According to SevenNet-0 (machine-learned potential), Zn2SSe (P3m1) has an atomic volume of 21.9 Å³ per atom.

At the GGA-PBEsol level, Co2RuSi6 (#164) shows an atomic volume of 13.2 Å³ per atom.

At the rev-vdW-DF2 level, ordered GeS0.125Se0.875 (#6) shows a calculated smallest valence-to-conduction band gap at the same k-point of 0.706 eV.

At the r²SCAN level, B2 MgSc (+2% uniaxial strain along [110]) shows a lowest zone-center optical phonon frequency (negative if imaginary) of 260.7 cm^-1.

According to GGA-PBE, CdZn6O7 (#44) (on the lattice of MgZn6O7) has an average nearest-neighbour interatomic distance of 1.986 angstrom and a ⟨d_NN⟩ (Cd site, 4-fold coordination) of 2.183 angstrom.

According to LDA, an atomically thin sheet of SnGeSeTe (+1.6% uniaxial strain along a shortest lattice vector, other dimensions held) has a strain energy per atom of 1.648 meV per atom and a uniaxial stress (tension positive) of 1.425 N/m.

According to GGA-PBEsol, HfMn6Ga6 (#191) has a D(E) averaged from about 0.4 eV below to about 0.4 eV above E_F of 0.954 states/eV per atom, a spin polarization near the Fermi level of 38.73 % and a largest local spin magnetic moment μ_spin of 1.397 Bohr magnetons.

At the optB88-vdW level, Y6ScInN8 (#10) (+1% biaxial strain in the (001) plane) shows an effective mass of electrons of 0.25 m_0.

Experiment gives unstrained Fe2O3 (C2/c) a volume of 10.07 Å³/atom (293 K, diffraction). At the MACE-MPA-0 (machine-learned potential) level, diiron trioxide (Fe2O3) (#167) (-4.5% biaxial strain in the (0001) plane) shows an atomic volume of 10.3 Å³ per atom.

At the GGA-PBE level, GaAl5N6 (#157) shows an E_form of -1.25 eV/atom.

Experiment gives BiFeO3 (R3c) at ambient pressure an ordered moment of 3.75 μB (for Fe). At the r²SCAN level, bismuth iron oxide (BiFeO3) (#160) (at 4 GPa) shows a D(E) averaged from about 0.2 eV below to about 0.2 eV above E_F of 0.383 states/eV per atom, a spin polarization near the Fermi level of -47.62 % and a largest local spin magnetic moment μ_spin of 3.610 Bohr magnetons.

At the GGA-PBEsol level, Sr2MnS4 (#139) (+2.4% biaxial strain in the (001) plane) shows a calculated electronic band gap of 0.00 eV.

According to GGA-PBEsol, ordered Al0.25Ga0.75Sb (#215) (remark: doubtful: the gap is so narrow that the bands may be crossed or inverted) has a calculated electronic band gap of 0.04 eV.

At the HSEsol level, GeSi5C5Sn (#8) shows a calculated electronic band gap of 0.36 eV.

According to CHGNet 0.3.0 (machine-learned potential), Zr3Co8Al (#160) (-1.2% uniaxial strain along [0001]) has a strain energy per atom of 0.696 meV per atom and a uniaxial stress (tension positive) of -1.396 GPa.

At the PBE+D3(BJ) level, MoVS4 (#164) (+1% uniaxial strain along [1-100]) shows a length of lattice vector a of 3.165 angstrom, a c-axis length of 23.60 angstrom, a density ρ of 4.491 g/cm³, an average nearest-neighbour interatomic distance of 2.369 angstrom, a d_min(V–first shell) of 2.340 angstrom and a d_max from V to its first coordination shell of 2.352 angstrom.

According to r²SCAN, δ-AuSn has a D(E) averaged from about 0.2 eV below to about 0.2 eV above E_F of 0.311 states/eV per atom and a mean magnitude of the group velocity on the Fermi surface of 11.88 10⁵ m/s.

According to HSE06, Sc8AlGaN10 (#166) has a calculated electronic band gap of 1.10 eV.

According to PET-OMat-S (machine-learned potential), ordered InP0.5Sb0.5 (#123) has an atomic volume of 25.4 Å³ per atom.

According to LDA, an atomically thin sheet of germanium(II) selenide (GeSe) (+4.8% uniaxial strain along a shortest lattice vector) (remark: doubtful: the k-points may have missed a band edge, or a crossing of bands) has a calculated smallest valence-to-conduction band gap at the same k-point of 1.053 eV.

In experiments on unstrained Th3Si2 (P4/mbm), the volume is 25.50 Å³/atom (diffraction). At the r²SCAN level, Th3Si2 (#127) (-1% biaxial strain in the (100) plane) shows an atomic volume of 25.4 Å³ per atom.

At the PET-MAD-S 1.6 (machine-learned potential) level, SnSi7C8 (P3m1) shows an isotropic shear modulus μ (Hill approximation) of 155.7 GPa, a Hill Young's modulus E_H of 369.7 GPa, a single-crystal elastic constant C11 of 422.9 GPa, a single-crystal elastic constant C12 of 102.5 GPa, a single-crystal elastic constant C13 of 59.64 GPa and a single-crystal elastic constant C33 of 484.8 GPa.

According to GGA-PBE, NiMo (#221) (remark: without LO-TO splitting) has a highest Γ-point phonon frequency of 42 cm^-1.

At the LDA level, TaSi4C5 (#160) (on the lattice of GeSi4C5) shows a calculated electronic band gap of 0.00 eV.

According to r²SCAN, InAg3O2 (#67) has an atomic volume of 18.5 Å³ per atom.

According to LAK, silver cobaltite (AgCoO2) (#123) (remark: not the ground state) has a total magnetic moment per atom of 0.80 Bohr magnetons per atom.

At the rev-vdW-DF2 level, Ga2Ge2Te5 (#164) shows an atomic volume of 27.2 Å³ per atom.

According to GGA-PBE, ZnMnTe2 (Pmmm) (+1.5% biaxial strain in the (010) plane) has a total magnetic moment per atom of 0.00 Bohr magnetons per atom.

According to optB88-vdW, YTaBr7Cl (P1) (+1.2% biaxial strain in the (100) plane) (remark: doubtful) has an effective mass of electrons of 1.84 m_0.

According to PBEsol0, AuLiTe4 (P2/c) has a calculated electronic band gap of 1.29 eV.

At the HSE06@PBE level, MgIn2GeO6 (#187) shows a calculated smallest valence-to-conduction band gap at the same k-point of 1.893 eV.

At the LDA level, Si4Ge3C (#215) shows an incompressibility of 104 GPa.